First-principles data

Within DFT (PBEsol), InAlN2 (space group Pmc21, #26) is found to have a volume per atom of 12.8 Å³ per atom.
Zr2WTiSi4 (space group Pm) was studied in vdW-DF-C09, where its near-Fermi-level density of states (DOS, window half-width ≈ 0.2 eV) equals 0.536 states/eV per atom.
K6ZnS4 (space group P63mc, #186) (+1.5% uniaxial strain along [11-20]) was studied in DFT (PBEsol), where its strain energy Es equals 0.609 meV atom⁻¹ and its longitudinal stress in uniaxial tension (+) or compression (−) equals 0.497 GPa.
SnSi5C6 (space group R3) was studied in PBE+D3(BJ), where its conduction-band effective mass equals 0.36 mₑ.
Within DFT (PBE), Pb2GeSiO8 (space group C2/m, #12) is found to have a ⟨d⟩ from the Pb site to its 6 NNs of 2.175 angstrom.
In experiments on Si0.75Ge0.25 (diamond-type random alloy, Fd-3m), the highest zone-centre phonon is 502 cm⁻¹ (film, 300 K, Raman scattering). Within DFT (PBE), GeSi3 (space group P-4m2, #115) (remark: without LO-TO splitting) is found to have a highest phonon wavenumber at q = 0 (without LO–TO splitting) of 478 cm-1.
Al4P3As (space group P-4m2, #115) (+1.5% biaxial strain in the (001) plane) was studied in DFT (PBE) (remark: without LO-TO splitting), where its highest phonon wavenumber at q = 0 (without LO–TO splitting) equals 439 cm-1.
As measured, Ni (Fm-3m) has a C12 of 150 GPa (fcc, single crystal), a C44 of 123.5 GPa (fcc, single crystal, 300 K), an ordered moment of 0.6 μB (fcc, for Ni, 0 K, neutron diffraction), a Poisson's ratio of 0.31 (fcc, 298 K), a longitudinal speed of sound of 6.04 km/s (polycrystal, 295 K) and a transverse speed of sound of 3 km/s (isotropic). Within r2SCAN meta-GGA, nickel (Ni) is found to have an elastic constant C12 of 170.3 GPa, an elastic constant C44 of 146.4 GPa, a maximum spin magnetic moment on a single atom of 0.834 μ_B, a Poisson's ratio from the Hill-averaged bulk and shear moduli of 0.285, a longitudinal wave velocity of the polycrystalline aggregate of 6.245 km/s and a polycrystalline shear wave velocity of 3.421 km/s.